According to PBE, MoReS2Se2 (Pm) (+1.2% biaxial strain in the (001) plane) has a density of states N(E) averaged over approximately EF ± 0.4 eV of 0.195 states/eV per atom.
According to GFN1-xTB (tight binding), C₇GeSi₆ (R3m) (at 1.5 GPa) has a density of states N(E) averaged over approximately EF ± 0.4 eV of 0.225 states/eV per atom.
According to PBE, W2Nb2Se7Te (Pm) (+3% biaxial strain in the (001) plane) has a density of states N(E) averaged over approximately EF ± 0.4 eV of 0.453 states/eV per atom.
Experiment gives unstrained YFe3 (R-3m) an ordered moment of 1.77 μB (polycrystal, for Fe, 2 K, mean over Fe sites). At the PBEsol level, YFe3 (R-3m) (-1% biaxial strain in the (0001) plane) shows a density of states N(E) averaged over approximately EF ± 0.4 eV of 1.043 states/eV per atom, an electron spin polarization in an energy window around EF of -11.63 %, a maximum site-projected spin moment of 1.906 μ_B, a strain-induced change in total energy of 2.082 meV atom⁻¹ and a ⟨σ∥⟩ (tension positive) of -2.286 GPa.
According to PBEsol, MoN₂Zr (C2/m) (+1.6% biaxial strain in the (001) plane, other dimensions held) (remark: doubtful: the average over energy may be far from the value at the Fermi level itself, and can even change the other way) has a density of states N(E) averaged over approximately EF ± 0.4 eV of 0.395 states/eV per atom.
At the r2SCAN+rVV10 level, MoS₆V₂ (P4₂/mnm) (at 15 GPa) shows a density of states N(E) averaged over approximately EF ± 0.4 eV of 0.595 states/eV per atom.
At the PBEsol level, AuIn₄Ni₇ (P6̄m2) (at 16 GPa) shows a density of states N(E) averaged over approximately EF ± 0.4 eV of 0.596 states/eV per atom.
At the PBEsol level, Al₁₂NbTa₂W (Pmmm) (at 10 GPa) shows a density of states N(E) averaged over approximately EF ± 0.4 eV of 0.219 states/eV per atom.